DFT results

With r2SCAN meta-GGA, we obtain for Ca3Ir2Ga4 in C2/m an imaginary part of the interband dielectric function at 0.5 eV of 70, an imaginary part of the interband dielectric function at 0.75 eV of 47, an imaginary part of the interband dielectric function at 1 eV of 32, an imaginary part of the interband dielectric function at 1.25 eV of 24, an imaginary part of the interband dielectric function at 1.5 eV of 18 and an imaginary part of the interband dielectric function at 2 eV of 12.

With HSE06 hybrid DFT, we obtain for C12H15N5O8 in P-1 a computed direct band gap of 3.98 eV and a computed fundamental gap including spin–orbit effects of 3.91 eV.

Calculations on orthorhombic MgZr3Al intermetallic in Cmcm with r2SCAN meta-GGA yield a magnitude of e²qQ/h at the Al site of 4.52 MHz and a highest NQR transition frequency for Al of 1.24 MHz.

With r2SCAN meta-GGA, we obtain for monoclinic Ni8Si2Sb in C2/m a hyperbolic window width of 0.00 eV and a mean ε2 over 800–2500 nm (interband only, no Drude term) of 36.

Calculations on monoclinic Hf2Ti3Ni2 intermetallic in C2/m with r2SCAN meta-GGA yield a N(E_F) with SOC of 0.66 per eV per atom and a cohesion energy calculated with SO coupling of 5.23 eV atom⁻¹.

Calculations on orthorhombic BaCaPt10 intermetallic in Pmmm with r2SCAN meta-GGA yield a principal component of the electric field gradient at the barium site of 10.7 ×10²¹ V/m², a (V_xx − V_yy)/V_zz at the Ba site of 0.04, a magnitude of e²qQ/h at the Ba site of 61.2 MHz, a highest NQR transition frequency for Ba of 30.6 MHz, a principal component of the electric field gradient at the calcium site of 3.21 ×10²¹ V/m² and a (V_xx − V_yy)/V_zz at the Ca site of 0.10.

Calculations on orthorhombic La2Mg4FeRh intermetallic in Amm2 with r2SCAN meta-GGA yield an average Bader charge of La of 1.04 e, an average Bader charge of Mg of 1.00 e, an average Bader charge of Fe of -2.85 e and an average Bader charge of Rh of -3.23 e.

Calculations on monoclinic copper manganese gold oxide (CuMnAu2O6) in C2/c with r2SCAN+U yield an energy offset ΔE to the next same-spin valence band of 0.00 eV.

With r2SCAN meta-GGA, we obtain for tetragonal CuAuSn intermetallic in I4/mmm an average Bader charge of Cu of 0.16 e, an average Bader charge of Au of -0.79 e and an average Bader charge of Sn of 0.64 e.

With r2SCAN shifted to the HSE06 gap, we obtain for trigonal calcium metaniobate in P-31m an absorption threshold for vertical transitions at α = 1 μm⁻¹ of 5.19 eV, a computed absorption onset relative to the band gap of 0.02 eV, an absorption threshold for vertical transitions at α = 10 μm⁻¹ of 5.36 eV, an α_dir(589 nm) of 0.00 per μm and an ideal solar cell efficiency η (thickness L = 0.5 μm, direct absorption) of 0.0 %.

With r2SCAN meta-GGA, we obtain for Y3PtGa5 in P-62m a principal component of the electric field gradient at the yttrium site of -4.39 ×10²¹ V/m² and a (V_xx − V_yy)/V_zz at the Y site of 0.45.

With r2SCAN+U, we obtain for V(PO4)F in P-1 a Curie temperature of 12 K, a mean-field ordering temperature of 17 K, a θ_CW of 17 K, a magnon bandwidth of 15 meV, a spin-wave stiffness of 28 meV Å² and an exchange stiffness constant of 0.13 pJ/m.

Calculations on hexagonal HoHg2 intermetallic in P6/mmm with r2SCAN meta-GGA yield an unscreened intraband plasma energy of 5.62 eV, a lowest principal unscreened plasma frequency of 4.81 eV, an energy of the lowest-lying plasmon of 10.76 eV, a −ε_1/ε_2 at 633 nm of 0.23, an absorptance averaged over the solar spectrum in the opaque limit of 40 % and a light transmittance τ_v of a 10 nm layer of 30 %.

With r2SCAN meta-GGA, we obtain for C15 LaNi2 in Fd-3m a mean atomic volume of 16 Å3/atom. Experimentally, it has a volume of 16.29 Å³/atom (diffraction).

Calculations on trigonal Ac2SiCl2 in P-3m1 with r2SCAN+rVV10 yield an electron band mass of 0.39 m₀.

Calculations on triclinic BaRe2O8·H2O in P-1 with r2SCAN meta-GGA yield a heat of formation of -2.0 eV atom⁻¹.